Simulation summary

Ba2MoAgO6 (C2/m) was studied in GGA-PBEsol, where its volume equals 14.1 A^3/atom.

Within HSE, TaCu (P21/m, #11) is found to have a volume of 15.0 A^3/atom.

MnFe5Tl4 (P4/mmm, #123) was studied in PET-OMat-S (machine-learned potential) (remark: doubtful: it relaxed to a cell whose proportions differ from the given one's by over 8%), where its volume equals 16.9 A^3/atom.

Li8SnGeO8 (Amm2) (+4.5% shear strain between [010] and [001]) was studied in GW (G0W0 from r²SCAN), where its calculated E_gap equals 5.98 eV.

TaNi3 (Pmmn) (-1% biaxial strain in the (001) plane) was studied in r²SCAN, where its volume equals 11.9 A^3/atom. Experiment gives unstrained TaNi3 (Pmmn) a volume of 12.34 Å³/atom (diffraction).

Within MS1, VTi2SiC4 (P3m1, #156) is found to have a near-Fermi-level density of states (DOS, window half-width ≈ 0.2 eV) of 0.336 states/eV per atom.

Within GAM, wurtzite-stannite Cu2ZnSnS4 (at 12 GPa) is found to have a median optical excitation energy of 5.635 eV.

NaAgO2 (Cmcm, #63) was studied in HLE17, where its directional harmonic mean hole mass ⟨1/mh*⟩⁻¹ equals 2.481 mₑ.

DyCuPb (F-43m, #216) was studied in GGA-PBEsol, where its volume equals 22.9 A^3/atom.

Within PET-OMat-S (machine-learned potential), GdCoIn5 (P4/mmm, #123) is found to have a C44 of 36.88 GPa, a νH of 0.253, a longitudinal wave velocity of the polycrystalline aggregate of 3.770 km/s, a S-wave velocity of the polycrystalline material of 2.168 km/s and an elastic Debye temperature θD of 252.6 K.

Ba2SrFe3O9 (P-3m1) (+2.25% shear strain between [11-20] and [1-100]) was studied in r²SCAN, where its magnetic moment equals 0.80 μ_B/atom.

SrSnO3 (Imma) (+2.4% uniaxial strain along [010]) was studied in HSE, where its CBM effective mass equals 0.31 mₑ.